Simulation summary

According to HSE12s+SOC, a nanosheet of HgCa2Br6 (space group C2/m) (4 monolayers) has a valence band maximum below the vacuum level of 7.9 eV.

At the DFT-HSE06 level, a N_{C} center in Y2CS (space group R-3m) (1 out of 7) (remark: doubtful: it includes the strain energy of another functional's geometry) shows a substitutional energy of -2.7 eV.

At the PET-OMat-S (machine-learned potential) level, BeCdSe2 (space group I-42d) shows a VRH shear modulus G of 29.62 GPa, an E_Hill of 75.87 GPa, an elastic stiffness coefficient c11 of 90.27 GPa, an elastic stiffness coefficient c12 of 45.23 GPa, an elastic stiffness coefficient c13 of 43.89 GPa and an elastic stiffness coefficient c33 of 74.64 GPa.

According to DFT-r2SCAN, a neutral V_{O} center in copper aluminate spinel (vs. pure elements, 28 atoms/cell) has an E_form of 3.6 eV.

According to DFT-PBEsol, a (001) film of Au2SnBi (about 8 Å thick ({10-10} on the underlying hexagonal axes), with In for the outermost Bi) has a WF of 4.1 eV.

According to MACE-MPA-0 (machine-learned potential), Ag5Cu4 (space group Fmm2) has an E_form of 0.1 eV per atom.

According to TM, the (001) surface of ThCrS3 (space group Pnma) (11.7 Å film) (remark: not the ground state) has a valence band maximum below the vacuum level of 4.1 eV.

At the DFT-r2SCAN level, a neutral Hf-on-Ti antisite (next to 1 Hf, 6 In and 5 Ti) in Hf2Ti4In3 (space group C2/m) (27-atom cell) shows a near-Fermi-level density of states (DOS, window half-width ≈ 0.4 eV) of 0.857 states/eV per atom.

At the DFT-r2SCAN level, As substituting for O (2-fold site) in MgV2O6 (space group C2/m) (1 in 36) shows a total spin moment m_s of the cell of 0.999 μ_B and a maximum site-projected spin moment of 0.298 μ_B.

When Fe3Ge (Pm-3m) is measured, the ordered moment is 2.2 μB (for Fe, by magnetisation measurements). According to optB86b-vdW, D03 Fe3Ge has a maximum site-projected spin moment of 2.553 μ_B.

According to mBEEF, the (100) surface of HfNb2N (space group P4/nmm) (4.9 Å film) (remark: doubtful: it includes the strain energy of another functional's geometry) has a surface energy σ of 2.2 J/m².

In the lab, bulk MoGe2 (phase not stated) shows a band gap of 0 eV (metallic, no gap). According to DFT-r2SCAN, a molybdenum digermanide(0001) slab (space group P6222) (film thickness 13.5 Å) has a computed band gap of 0.0 eV.